Calculated properties

Within HSE03+SOC, Sc2Se3 (space group Immm) is found to have a theoretical Eg^dir of 1.059 eV. In experiments on Sc2Se3 (Fddd), the band gap is 2.13 eV. orthorhombic SrMgF4 (strontium magnesium fluoride) (space group #63) was studied in SOGGA, where its theoretical Eg^dir equals 6.312 eV. Within HSE06+D3, triclinic C8H10N14O4 (space group #2) (under biaxial strain of -2% in the (001) plane) is found to have a theoretical Eg^dir of 3.346 eV. Within hybrid DFT (HSE06), tetragonal Mg4SiGe3N8 (space group #81) is found to have a theoretical Eg^dir of 4.491 eV. Within PBEsol+SOC, cubic YbSe (ytterbium monoselenide) (space group #221) (remark: 4f levels left out) is found to have a theoretical Eg^dir of 0.209 eV. triclinic C16H11ClO (space group #1) (under biaxial strain of -1% in the (001) plane) was studied in HSE06+D3(BJ), where its theoretical Eg^dir equals 3.037 eV and its hole eff. mass (directional harmonic avg.) equals 2.443 m0. orthorhombic Pb2Sr2NaB3N6 (space group #69) was studied in HSE12, where its theoretical Eg^dir equals 1.956 eV and its hole eff. mass (directional harmonic avg.) equals 0.499 m0. Within r²SCAN0, monoclinic Cu2SiS3 (at 5 GPa) is found to have a theoretical Eg^dir of 3.733 eV. In the lab, Cu2SiS3 (Cc) at ambient pressure shows a band gap of 2.56 eV (powder). hexagonal NiRbCsC2 (space group #187) was studied in HISS+SOC, where its theoretical Eg^dir equals 1.878 eV, its isotropic shear modulus μ (Hill approximation) equals 12.53 GPa, its Hill Young's modulus EH equals 33.30 GPa and its Voigt-Reuss-Hill Poisson ratio ν_VRH equals 0.328. Within hybrid DFT (HSE06), tetragonal ZnCdGeSe4 (space group #82) (under biaxial strain of -1.5% in the (001) plane) is found to have a theoretical Eg^dir of 1.901 eV, a strain energy Es of 2.922 meV per atom and a ⟨σ∥⟩ (tension positive) of -1.208 GPa. Within hybrid DFT (HSE06), wurtz-stannite GaCd2AgS4 (under uniaxial strain of -1.2% in the [001] direction) is found to have a theoretical Eg^dir of 2.288 eV. In the lab, unstrained GaCd2AgS4 (orthorhombic, Pmn21) shows an optical gap of 2.15 eV (300 K). Within DFT (LDA), trigonal Mo3Se4Te2 (space group #156) (at 4 GPa) is found to have a theoretical Eg^dir of 0.935 eV. rhombohedral VNbCu2O6 (space group #146) (-4.5% [0001] uniaxial strain, lateral dimensions fixed) was studied in DFT (PBEsol), where its theoretical Eg^dir equals 0.779 eV. rhombohedral TiMgN2 (space group #166) was studied in hybrid DFT (HSE06), where its theoretical Eg^dir equals 2.593 eV and its hole eff. mass (directional harmonic avg.) equals 0.403 m0. rhombohedral CdUO4 ((0001) plane strained biaxially by +4.5%, remaining dimensions unchanged) was studied in DD-RSH-CAM, where its theoretical Eg^dir equals 4.537 eV. trigonal Al6Te2Se3S (space group #156) (under biaxial strain of +1% in the (0001) plane) was studied in HSE06+D3, where its theoretical Eg^dir equals 2.284 eV, its strain energy Es equals 1.701 meV per atom and its ⟨σ∥⟩ (tension positive) equals 1.075 GPa. Within CAM-B3LYP, orthorhombic HgAu2GeS4 (space group #31) is found to have a theoretical Eg^dir of 4.535 eV. triclinic GaAlBe2Si2N6 (space group #1) was studied in DFT (PBEsol), where its theoretical Eg^dir equals 4.501 eV. La2NOCl (space group P3m1) (on the lattice of Ac2NOCl) was studied in hybrid DFT (HSE06), where its theoretical Eg^dir equals 3.490 eV. Within hybrid DFT (HSE06), monoclinic HgCs2Se2 (space group #12) is found to have a theoretical Eg^dir of 2.624 eV. When HgCs2Se2 (Pbam) is measured, the optical gap is 3.0 eV (at an unstated temperature, by diffuse reflectance, on a powder). Within DFT (r2SCAN), Au2B2S2TeSe (space group C2) is found to have a theoretical Eg^dir of 0.677 eV. trigonal Ge4Sn2STe5 (space group #156) was studied in TASK, where its theoretical Eg^dir equals 0.327 eV. cubic SnBa6O8 (space group #225) was studied in hybrid DFT (HSE06), where its theoretical Eg^dir equals 2.905 eV, its isotropic shear modulus μ (Hill approximation) equals 38.88 GPa, its Hill Young's modulus EH equals 100.3 GPa, its elastic constant C12 equals 52.19 GPa, its elastic constant C44 equals 37.69 GPa and its Voigt-Reuss-Hill Poisson ratio ν_VRH equals 0.289. Within TASK, monoclinic Ag6Si2O7 (silver pyrosilicate) (space group #12) is found to have a theoretical Eg^dir of 1.019 eV. orthorhombic C3H20N4O10 (space group #42) was studied in r²SCAN+rVV10, where its theoretical Eg^dir equals 5.318 eV. Within DD-PBE0, rhombohedral CsBrF6 (cesium hexafluorobromate) (space group #166) (under uniaxial strain of +3% in the [0001] direction) is found to have a theoretical Eg^dir of 7.748 eV. zincite (zinc oxide) (under biaxial strain of -1.2% in the (10-10) plane) was studied in r²SCANh, where its theoretical Eg^dir equals 2.107 eV. Experimentally, unstrained ZnO (P63mc) has a band gap of 3.2 eV (300 K). Within DD-r²SCANH, tetragonal ordered Sc0.6Ga0.4N (space group #119) is found to have a theoretical Eg^dir of 3.501 eV. orthorhombic MgPb3S4 (space group #65) was studied in PBE0, where its theoretical Eg^dir equals 1.389 eV and its median of the energy distribution of optical transitions equals 4.614 eV. Within DFT (r2SCAN), Al2B2P3Sb (space group R3m) is found to have a theoretical Eg^dir of 0.931 eV. Within DFT (LDA), Mg3BN3 (space group P4/mmm) is found to have a theoretical Eg^dir of 0.509 eV. hexagonal AgCdCO3H (space group #187) was studied in DFT (LDA), where its theoretical Eg^dir equals 1.876 eV.